Computed values

* InGa3P3Sb in Pm: HSE06 theoretical band gap 0.61 eV
* TiTaCo2Al4 in P4mm: HSE06 compression modulus 143 GPa
* RaO in Fm-3m, (110) surface, 22.1 Å film: HSE06 theoretical band gap 2.07 eV
* BaCdOS in P6_3mc, (11-20) surface, 8.3 Å film: r2SCAN electron affinity (EA) 2.19 eV
* Ca4Ag2InGa in R-3m, (11-20) surface, 13.0 Å film: r2SCAN average nearest-neighbour interatomic distance 3.102 Å, geometric slab thickness excluding atomic radii 10.75 Å, shortest interatomic distance 2.930 Å
* In2GaAs3 in R3: HSE06 theoretical width of the largest electronic gap close to EF 0.476 eV, theoretical E_gap (HOMO-LUMO) 0.476 eV
* Cd3HgZn4S8 in Pm: HSE06 theoretical width of the largest electronic gap close to EF 2.051 eV, theoretical E_gap (HOMO-LUMO) 2.051 eV
* TaCo3 in I4/mmm: r2SCAN (remark: doubtful) volume per atom 12.1 Å^3/atom; vs measured: TaCo3 (Pm-3m): volume = 12.36 Å³/atom (diffraction)
* ZrVSb in I4/mmm, (100) surface, 8.0 Å film: BLYP electron work function 3.46 eV
* Hf3SnS8 in R-3m: r2SCAN density 5.420 g/cm3, average nearest-neighbour interatomic distance 2.551 Å, length of lattice vector a 7.317 Å, c 18.05 Å, average distance from Sn to its 6 nearest neighbors 2.578 Å, average distance from Hf to its 6 nearest neighbors 2.550 Å
* NiAs-type TiS, Sb replacing Ti, 1 in 18: PET-OMat-S (machine-learned potential) substitution energy 5.14 eV
* Ca2MgPd2 in Immm: SevenNet-l3i5 (machine-learned potential) volume per atom 23.2 Å^3/atom
* Hf2Ta2GaSi in C2: N12 DOS near EF (about ±0.4 eV) 0.475 states/eV per atom, formation energy referenced to the Ima2 phases of HfTaGa and HfTaSi -6.168 meV/atom
* Mg3MnN3 in Cmcm, neutral Mn vacancy defect, 28-atom cell: PBEsol total magnetization of the cell 1 μB, largest local magnetic moment (spin contribution) 0.769 μB
* SbAsO3 in P2_1/c, free-standing 2D crystal, 1 layer: r2SCAN+D3(BJ) valence band maximum below the vacuum level 6.25 eV
* Ti3S5Te in P31m: BEEF-vdW E_form -1.24 eV per atom